[LDA (charged gate)] CH3|Si1Ge1|F at +1% strain with 18×10¹² holes per cm²: gate voltage V_g = -0.606 V, capacitance equivalent thickness = 1.71 nm
[r2SCAN+rVV10] Ta7Mo2Sb in P4/nmm: calculated VBM–CBM gap = 0.00 eV
[PBEsol] SiO2: α-quartz with 1 Al, 1 C and 3 H added, and 2 Si removed, in charge state −1, structure bd6012: E − E_initial = -0.04 eV
[PBEsol] Si: silicon with 3 Si added, in charge state +2, structure 631fce: E − E_initial = -0.52 eV
[DFT (PBE)] HoSbTe in Cmcm, no. 63: formation enthalpy = -0.97 eV/atom
[r2SCAN+rVV10, against HSE06's band edges] LaMgI5 in Cmcm, no. 63, Te-on-I substitution (Te_I): donor ionisation energy (E_C − E_D) = 2.16 eV, depth of the impurity acceptor level above the top of the valence band = 1.01 eV, ionisation energy of the defect's deepest level with respect to the closer band edge = 1.01 eV
[r2SCAN meta-GGA] BaPt3 in R-3m: formation enthalpy = -0.71 eV/atom
[r2SCAN, of the electrons alone, at long wavelengths] Pb6BeI14 in R3: index of refraction = 2.270, birefringence Δn = 0.251
[r2SCAN meta-GGA] ReAl in P4/nmm, no. 129: crystal density = 12.58 g/cc, decomposition energy ΔE_d (compound minus competing phases) = -27 meV atom⁻¹, energy of cohesion = 5.86 eV/atom, electronic density of states at the Fermi level N(E_F) = 0.15 per eV per atom
[r2SCAN+rVV10] NiSe2 in Fd-3m, (100) surface, no spin: surface energy γ = 0.62 J/m2
[r2SCAN meta-GGA] LuNiSn in Pnma, no. 62: mean atomic volume = 19.2 A^3/atom
[r2SCAN+rVV10] BaCd2TeO6 in R3, no. 146: net magnetic moment μ = 0.00 μB/atom
[r2SCAN] 3C-SiC, doped with 10^18.9 cm⁻³ Al, grown at 1800 °C with anion share 0.8 (remark: in holes, at the solubility limit): doping limit in cm⁻³ (log10) = 20.30
[r2SCAN meta-GGA] Rb4P2S6 in C2/m, no. 12: net magnetic moment μ = 0.00 μB/atom
[a hybrid's calculation of manganese's light (HSE06 ΔSCF on r2SCAN+U's structure, scaled to measurement)] magnesium thioaluminate (MgAl2S4) in R-3m, no. 166: Mn²⁺ emission energy = 1.54 eV
[r2SCAN+rVV10] V8C7 in Fm-3m, no. 225: mean atomic volume = 9.3 A^3/atom